Simulation summary

DFT (PBEsol) gives a (11-20) film of In2PSb (about 8 Å thick (on the ordered crystal's own axes)) a theoretical bandgap of 0.00 eV.
revPBE+D3(BJ)+SOC predicts that a sheet of PbSiCS (R3m) (1 layer) has a theoretical bandgap of 0.52 eV.
HSE06 hybrid DFT predicts that the cuprite Cu2O(111) surface (5.0 Å film) has a theoretical bandgap of 1.99 eV. Measurements on bulk Cu2O (Pn-3m) find a band gap of 2.2 eV (direct).
PBE+D3(BJ) predicts that ordered W0.5Mo0.5SSe (Cm) has a theoretical bandgap of 0.75 eV. In the lab, W0.5Mo0.5SSe (alloy, P63/mmc) shows an optical gap of 1.74 eV (nanostructure, UV-Vis absorbance).
HSE06@PBE predicts that a (010) slab of rubidium potassium chloride (RbK5Cl6) (C2/m) (20.0 Å film) has a theoretical bandgap of 5.68 eV.
HSE06 hybrid DFT gives a (100) slab of tantalum arsenide (TaAs) (I4_1md) (5.2 Å film) a theoretical bandgap of 0.00 eV.
DFT (PBE) gives the ordered Ga0.2Al0.8P(11-20) surface (R3m) (3.9 Å film) a theoretical bandgap of 2.20 eV.
AM05 predicts that zirconium molybdenum telluride (ZrMoTe8) (P422) has a theoretical bandgap of 0.00 eV.
r2SCAN meta-GGA predicts that CuAu-ordered AlGaN2 (P-4m2) has a theoretical bandgap of 3.37 eV.
GW (G0W0 from PBE) gives ordered Sn0.5Ge0.5Se0.75Te0.25 (Pm) a theoretical bandgap of 0.66 eV.
HSE06@PBE predicts that the α-CdSO4(100) surface (Pmn2_1) (9.9 Å film) has a theoretical bandgap of 4.56 eV.
revPBE gives a two-dimensional (2D) nanosheet of ordered WTe1.5S0.5 a theoretical bandgap of 1.26 eV.
rSCAN gives the ordered Si1.5Ge0.5C(010) surface (Cc) (15.1 Å film) a theoretical bandgap of 0.00 eV.
DFT (PBE) gives a (100) slab of niobium phosphide (NbP2) (C2/m) (3.9 Å film) a theoretical bandgap of 0.00 eV.
DFT (PBE) predicts that a (100) slab of manganese vanadium oxide (MnVO4) (Pmn2_1) (7.2 Å film) has a theoretical bandgap of 0.00 eV.
PBE0@PBE predicts that the 2H-AlN(11-20) surface (7.8 Å film) has a theoretical bandgap of 4.63 eV. Experimentally, bulk AlN (adamantine, P63mc) has a band gap of 6.2 eV (300 K).